Formula & Symmetry & Theory & Polycrystalline shear modulus in the Voigt-Reuss-Hill approximation [GPa] & Hill-averaged Young's modulus [GPa] & c11 [GPa] & c12 [GPa] & c13 [GPa] & c33 [GPa] & experiment \\
\hline
Co1 Fe1 Ni1 & P3m1 & PET-OMat-S (machine-learned potential) & 56.28 & 151.9 & 289.5 & 138.8 & 84.75 & 316.7 & Co1 Fe1 Ni1 (alloy, Fm-3m): Young's modulus = 174 GPa (isotropic average from single-crystal sound velocities); Co1 Fe1 Ni1 (fcc, Fm-3m): shear modulus = 62.1 GPa \\